formula	symmetry	system	theory	remark	result	observed
tetragonal RbCdCl₂Br	P4/mmm, no. 123	-	DFT (PBEsol)	-	Θ_D (elastic) 203.2 K	-
rhombohedral Ti₂VNi₃	R3̄m, no. 166	-	hybrid DFT (HSE06)	-	computed band-gap energy 0.00 eV	-
rhombohedral MgTe₂	R3̄m, no. 166	-	WC	-	V/N 32.3 Å3/atom	MgTe2 (Pa-3): volume = 28.89 Å³/atom (diffraction)
ZrTlAl2	P4/mmm	-	HSEsol+SOC	-	density of states N(E) averaged over approximately E_F ± 0.2 eV 0.453 states/eV per atom; arithmetic mean of the Voigt and Reuss shear moduli 32.34 GPa; VRH Young's modulus 87.55 GPa; elastic modulus C11 133.8 GPa; elastic modulus C12 116.8 GPa; elastic modulus C13 60.09 GPa	-
triclinic C₁₀H₁₂O₈	P1̄, no. 2	under 2 GPa pressure	rVV10	-	computed minimum direct band gap 2.824 eV	-
monoclinic C₁₀H₄Cl₄N₂O₂	C2/c, no. 15	under 3 GPa pressure	r2SCAN+D3(BJ)	-	V/N 11.5 Å3/atom	C10H4Cl4N2O2 (C2/c) at ambient pressure: volume = 13.57 Å³/atom (173 K, diffraction)
monoclinic VAu₄	C2/m, no. 12	(001) plane strained biaxially by -2.4%, remaining dimensions unchanged	hybrid DFT (HSE06)	-	density of states N(E) averaged over approximately E_F ± 0.4 eV 0.214 states/eV per atom; max. atomic spin moment m_s 2.508 μB; strain energy 19.90 meV atom⁻¹; mean biaxial stress (tension positive) -8.363 GPa	unstrained VAu4 (I4/m): ordered moment = 1 μB (for V, pulsed-field magnetization)
rhombohedral PdCoSn₆	R3̄, no. 148	-	MACE-MPA-0 (machine-learned potential)	without LO-TO splitting	highest optical phonon frequency at Γ 233 cm-1	-
Mg2TaN3	C2/c	-0.75% uniaxial strain along [010]	hybrid DFT (HSE06)	-	computed minimum direct band gap 3.442 eV; directionally averaged hole effective mass (harmonic mean) 0.588 m₀; strain energy 0.270 meV atom⁻¹; uniaxial stress (+ tensile, − compressive) -0.858 GPa	-
RhCo4Ga5	P4/mmm	-1% uniaxial strain along [001]	hybrid DFT (HSE06)	-	total magnetic moment per atom 0.35 μB/atom	-
TaMoS2Se2	R3m	-	rev-vdW-DF2+SOC	-	density of states N(E) averaged over approximately E_F ± 0.2 eV 0.409 states/eV per atom	-
monoclinic SrZrBiSbO₈	Cm, no. 8	-	vdW-DF3-opt1	-	average electron effective mass 0.30 m₀	-
orthorhombic CH₂ClI	Pna2₁, no. 33	under 2 GPa pressure	rVV10	-	lowest zone-centre optic mode frequency (negative when imaginary) 19.18 cm-1	-
CrVAl	I4mm	-	DFT (PBEsol)	-	V/N 13.1 Å3/atom	-
cubic Ti₅Ru₃	Im3̄m, no. 229	-	DFT (PBEsol)	-	elastic modulus C44 53.65 GPa; max. atomic spin moment m_s 0.147 μB; ν (Hill average) 0.341; longitudinal sound velocity v_l (polycrystalline) 6.106 km/s; isotropic aggregate V_S 2.997 km/s; Θ_D (elastic) 410.9 K	-
tetragonal MgCoMn₂B	P4/mmm, no. 123	-	BEEF-vdW	-	computed band-gap energy 0.00 eV	-